Task: estimate the r²SCAN result for germanium at the arsenic position (Ge_As) in marcasite-type OsAs₂ (1/16 substitution).
Answer: length of lattice vector a 5.437 Å, cell length b 6.218 Å, c-axis length 3.036 Å, average bond length at the dopant site (4 nearest neighbors) 2.511 Å and ΔV/V (per-atom volumes) 0.288 %

Q: What does r²SCAN give for chalcopyrite BeSnAs₂?
A: The length of lattice vector a is 5.612 Å and the c-axis length is 11.29 Å.

Q: What does PBE give for gallium at the silicon position (Ga_Si) in zinc orthosilicate (Zn₂SiO₄) in I4̄2d, tetragonal (1/4 substitution)?
A: The length of lattice vector a is 7.144 Å, the c-axis length is 6.641 Å, the average bond length at the dopant site (4 nearest neighbors) is 1.860 Å and the ΔV/V (per-atom volumes) is 2.428 %.

Task: estimate the PBE result for ordered Mg₀.₄Hg₀.₆S₀.₂Te₀.₈ in Cm, monoclinic.
Answer: length of lattice vector a 15.07 Å, cell length b 4.563 Å and c-axis length 11.16 Å

Task: estimate the PBE result for Ir₂ZnSi₂ in P3̄m1, trigonal.
Answer: length of lattice vector a 4.001 Å and c-axis length 5.493 Å

Q: What does r²SCAN give for indium at the gallium position (In_Ga) (site 2 of 2) in Ga₂AlAs₃ in P6₃mc, hexagonal (1/12 substitution)?
A: The length of lattice vector a is 4.014 Å, the c-axis length is 19.85 Å, the average bond length at the dopant site (4 nearest neighbors) is 2.603 Å and the ΔV/V (per-atom volumes) is 1.256 %.

Q: What does PBE+D3(BJ) give for chlorine at the selenium position (Cl_Se) in tetradymite-type Sb₂SeTe₂ in R3̄m, rhombohedral (1 in every 7, with -0.8% equibiaxial strain parallel to (0001) in the ordered crystal's frame)?
A: The length of lattice vector a is 4.153 Å, the c-axis length is 29.54 Å, the average bond length at the dopant site (6 nearest neighbors) is 3.073 Å and the ΔV/V (per-atom volumes) is -0.003 %.

Q: What does PBE give for zirconium at the titanium position (Zr_Ti) in LiTiO₂ in I4₁/amd, tetragonal (1/8 substitution)?
A: The length of lattice vector a is 4.110 Å, the c-axis length is 8.570 Å, the average bond length at the dopant site (6 nearest neighbors) is 2.122 Å and the ΔV/V (per-atom volumes) is 2.753 %.

Task: estimate the PBE+D3(BJ) result for VW₂NbS₈ in Pmm2, orthorhombic.
Answer: length of lattice vector a 3.189 Å, cell length b 11.94 Å and c-axis length 5.520 Å

Q: What does PBEsol give for Se substituting for As in Ag3As in P63cm (1 in 6)?
A: The length of lattice vector a is 7.779 Å, the c-axis length is 8.228 Å, the average bond length at the dopant site (11 nearest neighbors) is 2.926 Å and the ΔV/V (per-atom volumes) is 0.750 %.

Task: estimate the r²SCAN result for As substituting for Te (next to 3 Au and 1 In) in AuInTe2 in R3m (1 in 14).
Answer: length of lattice vector a 4.538 Å, c-axis length 22.64 Å, average bond length at the dopant site (4 nearest neighbors) 2.473 Å and ΔV/V (per-atom volumes) -1.057 %

Task: estimate the PBE result for ordered Sc₀.₅Al₀.₅N in P4̄m2, tetragonal.
Answer: length of lattice vector a 3.280 Å and c-axis length 4.679 Å

Task: estimate the PBEsol result for InC in P6₃/mmc, hexagonal.
Answer: length of lattice vector a 3.832 Å, c-axis length 4.987 Å, theoretical density 6.640 g/cm3, mean distance to the closest neighbouring atom 2.213 Å and shortest interatomic contact 2.213 Å

Task: estimate the r²SCAN result for ordered AlTa₀.₅Nb₀.₅O₄ in Cmmm, orthorhombic.
Answer: length of lattice vector a 6.381 Å, cell length b 6.492 Å, c-axis length 2.989 Å, theoretical density 6.113 g/cm3, mean distance to the closest neighbouring atom 1.938 Å and avg. distance from Nb to its 6 NNs 1.981 Å

Q: What does LDA give for TiMoN₂ in P3̄m1, trigonal?
A: The length of lattice vector a is 2.817 Å and the c-axis length is 5.500 Å.

Q: What does PBE give for a two-dimensional crystal of platinum disulphide (PtS₂)?
A: The length of lattice vector a is 3.573 Å, the mean distance to the closest neighbouring atom is 2.401 Å, the vertical height h between the lowest and highest atoms is 2.457 Å and the avg. distance from S to its 3 NNs is 2.401 Å.

Q: What does PBE+D3(BJ) give for ordered PtS₀.₄Se₁.₆ in P3̄m1, trigonal?
A: The length of lattice vector a is 3.735 Å and the c-axis length is 23.84 Å.

Q: What does PBE give for ordered Mg₀.₅Cd₀.₂₅Zn₀.₂₅O in R3m, rhombohedral?
A: The length of lattice vector a is 3.103 Å and the c-axis length is 30.89 Å.

Task: estimate the PBEsol result for CrB in Cmcm.
Answer: length of lattice vector a 2.893 Å, cell length b 7.773 Å, c-axis length 2.894 Å, theoretical density 6.410 g/cm3, mean distance to the closest neighbouring atom 1.953 Å and shortest interatomic contact 1.767 Å
Measurements on it find a = 2.972, b = 7.865, c = 2.93 Å (powder, X-ray diffraction, on the paper's own axes) and a density of 6.14 g/cm³.

Task: estimate the r²SCAN result for Ca substituting for Sr in fluorite-type SrCl2 in Fm-3m (1 in 16).
Answer: length of lattice vector a 6.977 Å, average bond length at the dopant site (8 nearest neighbors) 2.950 Å and ΔV/V (per-atom volumes) -0.731 %

Q: What does PBE give for chalcopyrite CuBS₂?
A: The length of lattice vector a is 5.032 Å and the c-axis length is 9.074 Å.
Experiment gives it a = 5.044, c = 8.947 Å (powder X-ray diffraction).

Task: estimate the r²SCAN result for Ge₂SiN₄ in P2₁/m, monoclinic.
Answer: length of lattice vector a 7.877 Å, cell length b 3.020 Å, c-axis length 7.901 Å and lattice angle β of the conventional cell 119.6 deg

Task: estimate the PBEsol result for N substituting for O (site 3 of 3) in Sn3GeO8 in Immm (1 in 16).
Answer: length of lattice vector a 6.278 Å, cell length b 6.634 Å, c-axis length 6.658 Å, average bond length at the dopant site (3 nearest neighbors) 2.060 Å and ΔV/V (per-atom volumes) 0.857 %

Q: What does PBEsol give for ordered Sc₀.₅In₀.₅N in P4/mmm, tetragonal?
A: The length of lattice vector a is 3.217 Å and the c-axis length is 4.602 Å.

Q: What does PBEsol give for niobium at the titanium position (Nb_Ti) in TiTaSi₂ in Immm, orthorhombic (1/8 substitution)?
A: The length of lattice vector a is 3.539 Å, the cell length b is 4.494 Å, the c-axis length is 7.488 Å, the average bond length at the dopant site (12 nearest neighbors) is 2.814 Å and the ΔV/V (per-atom volumes) is 0.574 %.

Task: estimate the PBE result for Re substituting for Mo in a sheet of MoS2 (1 in 12).
Answer: length of lattice vector a 3.195 Å, vertical height h between the lowest and highest atoms 3.112 Å, average bond length at the dopant site (6 nearest neighbors) 2.389 Å and areal strain based on area per atom 0.812 %

Q: What does PBEsol give for titanium at the scandium position (Ti_Sc) (site 1 of 2) in ordered Sc₀.₆In₀.₄N in C2/m, monoclinic (1/9 substitution)?
A: The length of lattice vector a is 10.57 Å, the cell length b is 3.214 Å, the c-axis length is 7.862 Å, the average bond length at the dopant site (6 nearest neighbors) is 2.167 Å and the ΔV/V (per-atom volumes) is -1.087 %.

Q: What does r²SCAN give for TiZrCN in R3m, rhombohedral?
A: The length of lattice vector a is 3.169 Å and the c-axis length is 15.51 Å.

Q: What does PBE give for nickel at the chromium position (Ni_Cr) in CuAlCr₄S₈ in I4̄m2, tetragonal (1/8 substitution)?
A: The length of lattice vector a is 7.024 Å, the c-axis length is 9.921 Å, the average bond length at the dopant site (6 nearest neighbors) is 2.366 Å and the ΔV/V (per-atom volumes) is -1.077 %.

Q: What does PBE+D3(BJ) give for titanium at the bismuth position (Ti_Bi) in BiSbSe₂Te in R3m, rhombohedral (1/7 substitution)?
A: The length of lattice vector a is 4.155 Å, the c-axis length is 28.59 Å, the average bond length at the dopant site (6 nearest neighbors) is 2.744 Å and the ΔV/V (per-atom volumes) is -1.422 %.

Task: estimate the PBEsol result for aluminum at the magnesium position (Al_Mg) (10-fold site) in Mg₄GaBi in R3̄m, rhombohedral (1/16 substitution).
Answer: length of lattice vector a 4.633 Å, c-axis length 23.74 Å, average bond length at the dopant site (10 nearest neighbors) 3.046 Å and ΔV/V (per-atom volumes) -0.963 %

Task: estimate the PBEsol result for Sr₂Y₂CP₂ in P6̄m2, hexagonal.
Answer: length of lattice vector a 4.132 Å and c-axis length 12.41 Å